Calculated properties

Q: What does r²SCAN give for Ge3Si (space group Pmma)?
A: The lattice constant a is 3.969 Å, the lattice constant b is 3.969 Å, the lattice constant c is 11.20 Å, the density is 4.631 g/cm³ and the mean distance to the nearest neighbour is 2.418 Å.

Task: estimate the r²SCAN result for Sn4Ti6Zr (space group R-3m).
Answer: lattice constant a 5.705 Å, lattice constant c 22.57 Å, density 6.683 g/cm³, mean distance to the nearest neighbour 2.818 Å, shortest distance from Ti to its first shell of neighbours 2.784 Å and longest distance from Ti to its first shell of neighbours 3.167 Å

Q: What does r²SCAN give for NiRuWSi3 (space group R3m)?
A: The lattice constant a is 3.900 Å, the lattice constant c is 20.05 Å, the density is 8.067 g/cm³ and the mean distance to the nearest neighbour is 2.409 Å.

Task: estimate the r²SCAN result for Ga3InSb3As (space group R3m) (-3% uniaxial strain along [11-20]).
Answer: lattice constant a 4.333 Å, lattice constant c 42.60 Å, density 5.608 g/cm³, mean distance to the nearest neighbour 2.586 Å, shortest distance from Ga to its first shell of neighbours 2.454 Å and longest distance from Ga to its first shell of neighbours 2.654 Å

Q: What does r²SCAN give for In2Ni3AgZr2 (space group P-4m2)?
A: The lattice constant a is 4.487 Å, the lattice constant c is 6.509 Å, the density is 8.817 g/cm³, the mean distance to the nearest neighbour is 2.735 Å, the shortest distance from Ni to its first shell of neighbours is 2.697 Å and the longest distance from Ni to its first shell of neighbours is 3.255 Å.

Task: estimate the r²SCAN result for Zn5RuSc (space group P4/mmm) (+1.2% biaxial strain in the (001) plane).
Answer: lattice constant a 4.391 Å, lattice constant c 6.067 Å, density 6.712 g/cm³, mean distance to the nearest neighbour 2.616 Å, shortest distance from Sc to its first shell of neighbours 2.817 Å and strain normal to the (001) plane -1.683 %

Task: estimate the r²SCAN result for Pb2SnTiO6 (space group Fm-3m).
Answer: lattice constant a 8.021 Å, density 8.713 g/cm³, mean distance to the nearest neighbour 2.145 Å and shortest distance from Pb to another atom 2.836 Å

Q: What does HSE give for LuAgO2 (space group P63/mmc)?
A: The lattice constant a is 3.435 Å, the lattice constant c is 12.45 Å, the density is 8.215 g/cm³ and the mean distance to the nearest neighbour is 2.110 Å.

Q: What does r²SCAN+D3(BJ) give for Pd3TeSSe4 (space group P3m1) (+0.5% biaxial strain in the (0001) plane)?
A: The lattice constant a is 3.793 Å, the lattice constant c is 14.48 Å, the density is 7.318 g/cm³, the mean distance to the nearest neighbour is 2.531 Å, the shortest distance from Pd to its first shell of neighbours is 2.480 Å and the longest distance from Pd to its first shell of neighbours is 2.624 Å.

Q: What does r²SCAN+D3(BJ) give for V2Se (space group P4/nmm) (+1.6% uniaxial strain along [001])?
A: The lattice constant a is 3.127 Å, the lattice constant c is 9.639 Å, the density is 6.373 g/cm³, the mean distance to the nearest neighbour is 2.538 Å, the shortest distance from Se to its first shell of neighbours is 2.505 Å and the longest distance from Se to its first shell of neighbours is 2.630 Å.

Q: What does GGA-PBEsol give for Pd4Cu5 (space group Immm)?
A: The lattice constant a is 2.709 Å, the lattice constant b is 8.053 Å, the lattice constant c is 10.61 Å, the density is 10.67 g/cm³ and the mean distance to the nearest neighbour is 2.531 Å.

Q: What does r²SCAN give for Hg4S2SeTe (space group I-42m)?
A: The lattice constant a is 6.164 Å, the lattice constant c is 12.32 Å, the density is 7.615 g/cm³ and the mean distance to the nearest neighbour is 2.637 Å.

Task: estimate the r²SCAN result for Cu3AsS2Se2 (space group Fmm2) (+2.4% biaxial strain in the (100) plane).
Answer: lattice constant a 7.443 Å, lattice constant b 7.887 Å, lattice constant c 11.05 Å, density 4.991 g/cm³, mean distance to the nearest neighbour 2.328 Å and shortest distance from Se to its first shell of neighbours 2.422 Å

Task: estimate the r²SCAN result for Ag4Al3 (space group I4mm).
Answer: lattice constant a 2.857 Å, lattice constant c 28.49 Å, density 7.318 g/cm³ and mean distance to the nearest neighbour 2.819 Å

Task: estimate the rVV10 result for C6H6F8O6 (space group C2/c) (at 2 GPa).
Answer: lattice constant a 19.51 Å, lattice constant b 5.005 Å, lattice constant c 10.28 Å, density 2.257 g/cm³, mean distance to the nearest neighbour 1.239 Å and shortest distance from C to its first shell of neighbours 1.252 Å
As measured, C6H6F8O6 (C2/c) has a = 21.793, b = 5.254, c = 10.807 Å (single crystal, 293 K, single-crystal diffraction, on the paper's own axes).

Task: estimate the r²SCAN result for TaHfC2 (space group R-3m) (-3% biaxial strain in the (10-10) plane).
Answer: lattice constant a 3.226 Å, lattice constant c 15.30 Å, density 14.20 g/cm³, mean distance to the nearest neighbour 2.212 Å, shortest distance from Hf to its first shell of neighbours 2.250 Å and longest distance from Hf to its first shell of neighbours 2.290 Å
Measurements on unstrained Ta0.5Hf0.5C (alloy, rock salt, Fm-3m) find a density of 13.6 g/cm³ (X-ray diffraction).

Q: What does r²SCAN give for Al4Ga4AsPSb6 (space group Cm) (at 6 GPa)?
A: The lattice constant a is 28.27 Å, the lattice constant b is 4.119 Å, the lattice constant c is 7.131 Å, the density is 5.056 g/cm³, the mean distance to the nearest neighbour is 2.496 Å and the shortest distance from Sb to its first shell of neighbours is 2.555 Å.

Task: estimate the r²SCAN+D3(BJ) result for C6NH6Br3 (space group P21/m).
Answer: lattice constant a 8.282 Å, lattice constant b 6.497 Å, lattice constant c 8.496 Å, density 2.512 g/cm³, mean distance to the nearest neighbour 1.299 Å and β of the conventional cell 106.3 °

Q: What does r²SCAN give for CuCo3LuC (space group P6/mmm) (-0.8% uniaxial strain along [0001])?
A: The lattice constant a is 4.955 Å, the lattice constant c is 6.563 Å, the density is 10.17 g/cm³, the mean distance to the nearest neighbour is 2.162 Å, the shortest distance from Lu to its first shell of neighbours is 2.791 Å and the longest distance from Lu to its first shell of neighbours is 3.281 Å.

Task: estimate the r²SCAN result for AlGa4P5 (space group I-4m2) (at 1.5 GPa).
Answer: lattice constant a 3.838 Å, lattice constant c 27.09 Å, density 3.834 g/cm³, mean distance to the nearest neighbour 2.348 Å, shortest distance from P to its first shell of neighbours 2.347 Å and longest distance from P to its first shell of neighbours 2.352 Å

Q: What does r²SCAN give for Ba4O3 (space group R-3m) (at 4 GPa)?
A: The lattice constant a is 3.847 Å, the lattice constant c is 39.62 Å, the density is 5.858 g/cm³ and the mean distance to the nearest neighbour is 2.637 Å.

Task: estimate the r²SCAN result for MgLi2Si (space group F-43m).
Answer: lattice constant a 6.341 Å, density 1.727 g/cm³ and mean distance to the nearest neighbour 2.746 Å

Task: estimate the r²SCAN+D3(BJ) result for C10H2CuF12O4 (space group P-1) (at 1 GPa) (remark: doubtful: two programs disagree under rVV10).
Answer: lattice constant a 5.027 Å, lattice constant b 5.696 Å, lattice constant c 11.26 Å and change in volume -7.300 %
Experiment gives C10H2CuF12O4 (P-1) a = 5.428, b = 5.849 Å (100 K, crystal structure analysis, on the paper's own axes).

Task: estimate the HSE result for CdCuNaS2 (space group P3m1) (at 1.5 GPa).
Answer: lattice constant a 3.967 Å, lattice constant c 7.245 Å, density 4.424 g/cm³, mean distance to the nearest neighbour 2.507 Å, shortest distance from Cd to its first shell of neighbours 2.524 Å and longest distance from Cd to its first shell of neighbours 2.550 Å

Q: What does r²SCAN+D3(BJ) give for SnNbS4 (space group C2/m)?
A: The lattice constant a is 13.11 Å, the lattice constant b is 3.533 Å, the lattice constant c is 6.435 Å, the density is 4.328 g/cm³, the mean distance to the nearest neighbour is 2.492 Å and the β of the conventional cell is 118.9 °.

Q: What does HSE give for potassium tantalate (KTaO3) (space group Cmmm)?
A: The lattice constant a is 5.856 Å, the lattice constant b is 11.61 Å, the lattice constant c is 3.938 Å, the density is 6.649 g/cm³ and the mean distance to the nearest neighbour is 2.129 Å.
As measured, KTaO3 (perovskite type, Pm-3m) has a density of 7.013 g/cm³ (X-ray cell volume).

Q: What does HSE give for Ca4SbBr5 (space group C2/m)?
A: The lattice constant a is 18.72 Å, the lattice constant b is 4.377 Å, the lattice constant c is 8.639 Å, the density is 3.305 g/cm³, the mean distance to the nearest neighbour is 2.970 Å and the β of the conventional cell is 104.6 °.

Task: estimate the r²SCAN result for FeSi-type RuGe.
Answer: lattice constant a 4.857 Å, density 10.07 g/cm³, mean distance to the nearest neighbour 2.451 Å and shortest distance from Ru to another atom 2.451 Å
Experimentally, RuGe (P213) has a = 4.846 Å (FeSi type, x-ray diffraction).

Q: What does HSE give for SrS (space group Pm-3m) (at 4.5 GPa)?
A: The lattice constant a is 3.561 Å, the density is 4.401 g/cm³, the mean distance to the nearest neighbour is 3.084 Å, the shortest distance from Sr to its first shell of neighbours is 3.084 Å, the longest distance from Sr to its first shell of neighbours is 3.084 Å and the change in volume is -6.754 %.
Measurements on SrS (NaCl type, Fm-3m) at ambient pressure find a density of 3.7 g/cm³.

Q: What does GGA-PBEsol give for AlRhU (space group P-62m) (+1.5% uniaxial strain along [0001])?
A: The lattice constant a is 6.665 Å, the lattice constant c is 4.197 Å, the density is 11.35 g/cm³, the mean distance to the nearest neighbour is 2.693 Å, the shortest distance from Al to its first shell of neighbours is 2.612 Å and the longest distance from Al to its first shell of neighbours is 3.244 Å.
In the lab, unstrained AlRhU (P-62m) shows a = 6.965 Å.

Task: estimate the r²SCAN+D3(BJ) result for W2S2SeTe (space group P3m1).
Answer: lattice constant a 3.286 Å, lattice constant c 12.95 Å, density 8.752 g/cm³, mean distance to the nearest neighbour 2.486 Å, shortest distance from Te to its first shell of neighbours 2.703 Å and longest distance from Te to its first shell of neighbours 2.703 Å

Q: What does r²SCAN give for dicobalt silicide (Co2Si) (space group P63/mmc)?
A: The lattice constant a is 3.851 Å, the lattice constant c is 4.830 Å, the density is 7.813 g/cm³ and the mean distance to the nearest neighbour is 2.287 Å.
When Co2Si (orthorhombic, Pnma) is measured, the density is 7.43 g/cm³.